Computed values

* rhombohedral Fe$_{2}$O$_{3}$ (R$\bar{3}$c): TPSS density of states within about 0.2 eV of the Fermi level 0.475 states/eV per atom, spin polarisation near the Fermi level -99.64 %, largest spin moment on one atom 0.875 μB; vs measured: Fe2O3 (α, R-3c): ordered moment = 4.9 μB (for Fe, 4.2 K)
* W2Mo2S7Se (Pm): LDA (remark: doubtful: it includes the strain energy of another functional's geometry) energy of formation -1.0 eV/atom
* monoclinic SnHfSr$_{2}$O$_{6}$ (C2/m), pressure: 1.5 GPa: PBEsol calculated smallest direct gap 3.924 eV
* tetragonal ordered Mg$_{0.5}$Hg$_{0.25}$Zn$_{0.25}$O (P4mm), +2.4% [110]/[001] shear strain: PBE (remark: doubtful) density of states within about 0.2 eV of the Fermi level 0.034 states/eV per atom
* orthorhombic ordered CoSi$_{0.5}$Ge$_{0.5}$ (Pmc2$_{1}$), ε_[100] = +0.8%, uniaxial: PET-OMat-S (machine-learned potential) volume 13 Å³/atom
* trigonal LuLaO$_{3}$ (P3m1), (0001) plane strained biaxially by +1%: PBEsol calculated smallest direct gap 4.310 eV; vs measured: LuLaO3 (Pnma): optical gap = 5.6 eV (at an unstated temperature, on a single crystal)
* L10 NiFe (P4/mmm): PBEsol net moment 1.6 μB/atom; vs measured: Fe0.5Ni0.5 (alloy, Fm-3m): saturation moment per atom = 1.56 μB (single crystal, 300 K, disordered, volume magnetization)
* hexagonal BiInPd$_{4}$ (P$\bar{6}$m2), pressure: 8 GPa: rSCAN density of states within about 0.2 eV of the Fermi level 0.454 states/eV per atom